Within LAK, MnFePtNi9 (space group P3m1) is found to have a density of states N(E) averaged over approximately E$_{F}$ ± 0.4 eV of 0.687 states/eV per atom, a spin polarisation of the electronic states near the Fermi level of -59.42 % and a largest local magnetic moment (spin contribution) of 3.743 μ_B. Within PET-OMat-S (machine-learned potential), Ni$_{3}$Ag$_{3}$Sn$_{2}$ (space group No. 6) (biaxially strained by +1.2% in the (001) plane) is found to have an average volume per atom of 16 Å³/atom. Within MACE-MPA-0+D3(BJ) (machine-learned potential), NbS$_{2}$Cl$_{2}$ (space group No. 12) (uniaxially strained by -2.4% along [001]) is found to have an average volume per atom of 21 Å³/atom. Experiment gives unstrained NbS2Cl2 (C2/m) a volume of 21.75 Å³/atom (diffraction). Within PBE+D3(BJ), In$_{3}$Se$_{2}$S (space group No. 8) (biaxially strained by +1% in the (100) plane) is found to have a conduction-band effective mass of 0.09 m0. Within revTPSS, InGaNAs (space group No. 156) (uniaxially strained by +3.6% along [1$\bar{1}$00]) (remark: doubtful: it includes the strain energy of another functional's geometry) is found to have a strain energy per atom of 3.851 meV atom⁻¹. CuAu-ordered GaAlN2 (space group P-4m2) (-3% uniaxial strain along [001], other dimensions held) was studied in GW (G0W0 from PBE), where its calculated lowest direct bandgap equals 4.621 eV. ordered Zr$_{0.75}$Ti$_{0.25}$Se$_{2}$ (space group No. 38) was studied in PBE, where its mass density equals 4.451 g/cm3, its ⟨d$_{NN}$⟩ equals 2.575 angstrom, its lattice parameter a equals 5.321 angstrom, its lattice constant b equals 7.502 angstrom, its lattice parameter c equals 17.82 angstrom and its ⟨d⟩ from the Se site to its 2 NNs equals 2.619 angstrom. rhombohedral lanthanum aluminate (space group No. 167) (under biaxial strain of +3% in the (11$\bar{2}$0) plane, other dimensions fixed) was studied in PBEsol (remark: without LO-TO splitting), where its maximum zone-center phonon frequency (no LO-TO splitting) equals 686 cm-1.